DFT results

1. triclinic F6 K3 Zn1 [P-1, No. 2], +3% biaxial strain in the (001) plane: r²SCAN strain energy E_s 1.518 meV/atom, average in-plane normal stress (+ tensile, − compressive) 0.137 GPa
2. monoclinic Cl4 Hg1 Ti2 [C2/m, No. 12]: PET-OMAD-S+D3(BJ) (machine-learned potential) (remark: without LO-TO splitting) maximum zone-center phonon frequency (no LO-TO splitting) 392 cm-1
3. rhombohedral Ga1 Ge3 Hf2 [R-3m, No. 166]: HSE density of states within about 0.2 eV of the Fermi energy 0.515 states/eV per atom
4. tetragonal titanium orthosilicate [I-4, No. 82], +1.5% biaxial strain in the (001) plane: LDA cell volume per atom 20.4 Å³/atom
5. rhombohedral Mo1 O6 W3 [R3, No. 146]: HSE Hill shear modulus 199.1 GPa, VRH Young's modulus 495.9 GPa, maximum zone-centre phonon frequency ω_max of the modelled cell 754.5 cm-1, energy of mixing ΔE_mix (reference states: Mo2O3 and W2O3, both in space group R-3c) -9.547 meV/atom, ν_H 0.245, v_L (polycrystal) 7.046 km/s
6. alpha-beryllium diiodide: r2SCAN+D3(BJ) cell volume per atom 34.5 Å³/atom; vs measured: volume = 34.29 Å³/atom (diffraction)
7. orthorhombic Cd1 O4 Pb1 Zn1 [Imma, No. 74]: GW (G0W0 from r2SCAN) theoretical band gap E_g 0.61 eV
8. tetragonal Hf1 N6 Nb1 Ti4 [P4/mmm, No. 123]: PET-OMAD-S (machine-learned potential) minimum optical phonon frequency ω_min at the Γ point (imaginary modes negative) -43.06 cm-1
9. monoclinic Ag3 Al1 Ga2 O6 [C2/m, No. 12]: GGA-PBEsol (remark: doubtful) direction-averaged hole mass m_h (harmonic mean) 0.687 m_0
10. monoclinic Br6 Ca2 Pb1 [C2/m, No. 12], +2.4% biaxial strain in the (001) plane, other dimensions held: evGW0@PBEsol theoretical band gap E_g 5.07 eV
11. monoclinic Al1 As1 Ga3 N3 [Pm, No. 6], +1.2% biaxial strain in the (001) plane: GGA-PBEsol minimum optical phonon frequency ω_min at the Γ point (imaginary modes negative) 62.48 cm-1
12. alpha-stannous oxide: r2SCAN+rVV10 density of states within about 0.4 eV of the Fermi energy 0.042 states/eV per atom
13. orthorhombic Ag1 Cu2 P1 S4 [Pmn21, No. 31], +2.4% uniaxial strain along [010], other dimensions held: BEEF-vdW theoretical band gap E_g 1.08 eV
14. monoclinic Al1 B4 Fe4 Ga1 [C2/m, No. 12]: WC density of states within about 0.4 eV of the Fermi energy 0.453 states/eV per atom, spin polarization near E_F -10.69 %, highest spin magnetic moment among all atomic sites 1.351 μB
15. trigonal F6 Pd1 Rb2 [P-3m1, No. 164]: GGA-PBEsol (remark: doubtful) direction-averaged hole mass m_h (harmonic mean) 5.701 m_0
16. orthorhombic Ag1 Au1 Cs2 S4 Ti1 [C222, No. 21], at 1 GPa: MS-PBEl cell volume per atom 27.9 Å³/atom